## MgLi2SnTe4 (space group I-4), at 2 GPa
PET-OMAD-S (machine-learned potential) results
remark: without LO-TO splitting
top optical phonon: 378 cm⁻¹

## α-AgAlO2
r²SCAN+D4 results
volume: 10.9 Å³ per atom
experiment: AgAlO2 (P63/mmc): volume = 11.09 Å³/atom (diffraction)

## AuAsS2 (space group Pm)
rVV10 results
volume: 24.5 Å³ per atom

## monoclinic Al3GaO6 (space group Pc)
PBEsol results
volume: 8.6 Å³ per atom

## trigonal Ge5Si (space group P3m1)
HSEsol results
theoretical smallest direct gap: 1.018 eV

## tetragonal Ti2Pd2Ni2InAl (space group P-4m2), using the Ti2Pd2Au2InAl cell parameters
PBEsol results
density of states within about 0.2 eV of the Fermi level: 0.879 states/eV per atom

## monoclinic Sn2SeS3 (space group C2)
PBEsol results
volume: 28.4 Å³ per atom

## AuBr3 (space group R-3m)
HSE06 results
volume: 31.8 Å³ per atom
experiment: AuBr3 (P21/c): volume = 30.66 Å³/atom (diffraction)

## tetragonal Cs2Ba2BiSb (space group P-4m2)
r²SCAN+D3(BJ)-ATM results
theoretical band gap: 1.04 eV

## rhombohedral CsOsF6 (space group R-3), +3% strain along [1-100], no Poisson relaxation
GAM results
net moment: 0.38 μB per atom

## rock-salt ZrN (space group Fm-3m)
r2SCAN results
resistivity at 300 K: 14.4 μΩ cm
experiment: resistivity = 21 μΩ cm (fcc)

## cubic AgCoZnGa (space group F-43m)
PBEsol results
volume: 13.4 Å³ per atom